Simulation summary

According to GLLB-SC, SeS (P1) (biaxial ε$_∥$ = +1%, (001) plane) (remark: doubtful) has a directional harmonic mean hole mass ⟨1/m$_h$*⟩⁻¹ of 0.920 m_e. At the rSCAN level, BaSrSn4O6 (Amm2) shows an electron effective mass m* of 0.22 m_e. According to GFN1-xTB (tight binding), MoRu$_{12}$ (Im$\bar{3}$) (biaxial ε$_∥$ = +1.5%, (001) plane) has a volume per atom of 16 Å^3/atom. According to DFT (r2SCAN), BaAu$_2$Al$_2$ (P4/nmm) (at a pressure of 2 GPa) has a volume change of -2.566 %. According to DFT (r2SCAN), Ag$_{12}$Sn$_3$Au (Fmm2) has a ΔH$_f$ of 0.0 eV per atom. According to PET-OMAD-S (machine-learned potential), Ta$_5$Nb$_2$ (I4/mmm) (biaxial ε$_∥$ = -1.5%, (001) plane) has a strain energy per atom of 2.987 meV per atom and an average in-plane stress (tensile positive) of -1.993 GPa. At the DFT (PBEsol) level, Sc$_4$Au$_3$Cu (P4/mmm) (+1.5% biaxial strain parallel to (001), zero out-of-plane strain) shows a density of electronic states g(E) within roughly 0.2 eV on either side of the Fermi level of 0.768 states/eV per atom and an average in-plane stress (tensile positive) of 3.469 GPa. According to DFT (PBEsol), BaCrO$_4$ (I4$_1$/a) (uniaxial strain ∥ [100]: -1.5%) has a volume per atom of 15 Å^3/atom. When unstrained BaCrO4 (Pnma) is measured, the volume is 15.38 Å³/atom (diffraction). At the DFT (r2SCAN) level, TiMoTaO$_6$ (P$\bar{3}$1c) (uniaxial strain ∥ [11$\bar{2}$0]: +3%) shows a total magnetic moment per atom of 0.3 μ_B/atom. At the MACE-MPA-0 (machine-learned potential) level, Ga$_2$AsSb (R3m) (biaxial ε$_∥$ = +1%, (10$\bar{1}$0) plane) shows a strain energy per atom of 1.598 meV per atom and an average in-plane stress (tensile positive) of 0.951 GPa. According to DFT (r2SCAN), Mg$_2$GaAl$_3$O$_8$ (R3m) (biaxial ε$_∥$ = -1.2%, (10$\bar{1}$0) plane) (remark: doubtful) has a directional harmonic mean hole mass ⟨1/m$_h$*⟩⁻¹ of 2.262 m_e. According to evGW@r²SCAN, CuNCO (P2$_1$/m) (biaxial ε$_∥$ = -1.5%, (001) plane) has a calculated E$_{gap}$ of 5.3 eV.